DFT results

2H delafossite CuInO2 by PET-OMat-S (machine-learned potential) → volume 14.2 Å³/atom; vs experiment: CuInO2 (R-3m): volume 13.60 Å³/atom (diffraction)
trigonal TaVC2 (P3m1), on the lattice of TaSiC2 by GGA-PBE → calculated band gap 0.00 eV
pyrite FeS2 (Pa-3) by PET-OMAD-S (machine-learned potential) → bulk modulus 168 GPa; vs experiment: bulk modulus 140 GPa (pyrite, 298 K)
epsilon-TiH2 (I4/mmm) by r²SCAN → resistivity times mean free path, ρλ (mean over directions) 15.90 10⁻¹⁶ Ω m², resistivity times mean free path, ρλ (in the basal plane) 16.58 10⁻¹⁶ Ω m², resistivity times mean free path, ρλ (along c) 14.69 10⁻¹⁶ Ω m², Poisson's ratio (Hill average) 0.423, longitudinal speed of sound in a polycrystal 6.823 km/s, transverse speed of sound in a polycrystal 2.498 km/s
AlB2-type ZrB2 by PBEsol+SOC → density of states within about 0.2 eV of the Fermi level 0.105 states/eV per atom
matlockite-type BaFCl (P4/nmm) by PET-OMAD-S (machine-learned potential) (remark: without LO-TO splitting) → top optical phonon 276 cm-1
rhombohedral ZrNbC (R3m) by SevenNet-l3i5 (machine-learned potential) → bulk modulus 150 GPa
rock salt YN (Fm-3m) by PET-OMAD-S (machine-learned potential) → Poisson's ratio (Hill average) 0.193, longitudinal speed of sound in a polycrystal 7.301 km/s, transverse speed of sound in a polycrystal 4.505 km/s, elastic Debye temperature 609.4 K